Calculated properties

| compound | space group | system | theory | remark | result | experimental value |
|---|---|---|---|---|---|---|
| rock-salt ScN | Fm-3m | - | SevenNet-l3i5 (machine-learned potential) | without LO-TO splitting | highest zone-center phonon frequency 303 cm-1 | ScN (Fm-3m): highest zone-centre phonon 340.7 cm⁻¹ (film, spectroscopic ellipsometry) |
| Ti₄CN₃ | Cmmm | +2% isotropic strain within the (001) plane | PBEsol | - | density of states within about 0.2 eV of the Fermi level 0.359 states/eV per atom; energy relative to the unstrained cell 13.79 meV/atom; mean in-plane stress, positive in tension 11.54 GPa | - |
| Co₆TaTi | P4/mmm | +3% isotropic strain within the (100) plane | LDA | - | density of states within about 0.2 eV of the Fermi level 1.384 states/eV per atom; spin polarisation near the Fermi level -11.00 %; largest spin moment on one atom 0.322 μB | - |
| Sc₂YLaO₆ | P4/mmm | - | PBEsol | without LO-TO splitting | highest zone-center phonon frequency 796 cm-1 | - |
| simple cubic Bi | Pm-3m | external pressure of 0.5 GPa | PET-MAD-S 1.6 (machine-learned potential) | - | bulk modulus 49 GPa | Bi (I, R-3m) at ambient pressure: bulk modulus 31.5 GPa |
| Pb₅S₂Se₂Te | R-3m | - | PBEsol | doubtful: the gap is so narrow that the bands may be inverted | hole mass (harmonic mean over directions) 0.105 m_e | - |
| gamma-Ta₅Si₃ | - | - | PBEsol | - | volume 15.8 Å³/atom | Ta5Si3 (I4/mcm): volume 15.76 Å³/atom (diffraction) |
| Ga₃ScN₄ | Pm-3m | +1.5% isotropic strain within the (110) plane | SevenNet-l3i5 (machine-learned potential) | - | energy relative to the unstrained cell 5.882 meV/atom; mean in-plane stress, positive in tension 5.972 GPa | - |
| MoCrN₂ | P-3m1 | - | PBEsol | - | lowest optical phonon at the zone centre (negative if imaginary) 183.3 cm⁻¹ | - |
| Ti₂W | I4/mmm | +1.5% isotropic strain within the (001) plane | PBEsol | - | strain normal to the (001) plane -1.958 % | - |
| ReMoS₃Te | P3m1 | - | vdW-DF-cx | doubtful: it includes the strain energy of another functional's geometry | formation energy -0.53 eV/atom | - |
| W₄S₅Se₃ | Pm | Pm configuration, 45% heteroatomic pairs | LDA | doubtful: it includes the strain energy of another functional's geometry | energy relative to the Pm order with 35% unlike pairs -5.139 meV/atom | - |
| SnHfMg₂O₆ | P4/mmm | - | SevenNet-0 (machine-learned potential) | without LO-TO splitting | highest zone-center phonon frequency 840 cm-1 | - |
| FeNiB2 | Cm | - | MACE-MPA-0 (machine-learned potential) | - | energy relative to the Pmn21 order -0.994 meV/atom | - |
| AlGa₂In₃P₆ | P3m1 | - | PBE0@PBE | - | calculated band gap 2.23 eV | - |
| FeCoK₂F₇ | Imma | - | PBE+U | - | volume 15.1 Å³/atom | - |
| ZnCdS₂ | P3m1 | uniaxial strain ∥ [1-100]: -2.4% | PBE+D3(BJ) | - | calculated band gap 1.49 eV | - |
| 3C-SiC | - | (111) in-plane biaxial strain of +3%, no out-of-plane cell relaxation | rSCAN | - | calculated smallest direct gap 4.819 eV | unstrained SiC (3C, F-43m): smallest direct gap 6.0 eV (298 K) |
| GaInNAs | R3m | uniaxial strain ∥ [0001]: +1% | PBE | - | mean transverse strain -0.214 % | - |
| RuOsAs₄ | P2/m | - | GLLB-SC | - | calculated band gap 0.79 eV | - |
| Cd4HgSe5 | I-4m2 | - | r2SCAN | - | volume 29.1 Å³/atom | - |
| CdPbSi2O7 | C2 | - | PBEsol | - | hole mass (harmonic mean over directions) 1.554 m_e | - |
| HfSeTe | - | nanosheet, in-plane strain: +3%, biaxial | PBEsol | - | lowest optical phonon at the zone centre (negative if imaginary) 79.39 cm⁻¹ | - |
| beta′-ZnCu | - | - | PBE | - | volume 13.0 Å³/atom | volume 12.77 Å³/atom (diffraction) |
| Re2S3Se | P3m1 | - | optB86b-vdW | doubtful: it includes the strain energy of another functional's geometry | formation energy -0.33 eV/atom | - |
| Ti₂CaBaO₆ | Cmcm | - | PBEsol | - | volume 11.9 Å³/atom | - |
| LiMgP | P4/nmm | - | PW91 | - | calculated band gap 1.57 eV | LiMgP (cubic MgAgAs type (C1b, half-Heusler), F-43m): band gap 2.3 eV (powder, 300 K, UV-Vis diffuse reflectance) |
| Hf₂SrPbO₆ | Pmm2 | under +0.75% shear between [010] and [100] | PBE | doubtful | hole mass (harmonic mean over directions) 1.782 m_e | - |
| PtPdGeSi | Pm | - | PET-OMat-S (machine-learned potential) | - | volume 16.0 Å³/atom | - |
| Pd₂Pt₂GeSi₃ | Pm | (001) in-plane biaxial strain of +1%, no out-of-plane cell relaxation | PET-OMAD-S (machine-learned potential) | - | energy relative to the unstrained cell 3.305 meV/atom; mean in-plane stress, positive in tension 3.396 GPa | - |
| SnSb₂S₂Te₂ | I-4m2 | - | PBEsol | doubtful: it includes the strain energy of another functional's geometry | formation energy -0.06 eV/atom | - |
| InAlO3 | P63/mmc | - | HSE06@PBE | - | calculated smallest direct gap 4.549 eV | - |